Computed values

Calculations on low quartz (SiO2) with DFT-PBE yield a cell volume per atom of 13.4 Å³ per atom. In experiments on it, the volume is 13.03 Å³/atom (diffraction).

Calculations on AlB3N3P (P3m1, No. 156) with GFN1-xTB (tight binding) yield a cell volume per atom of 11.7 Å³ per atom.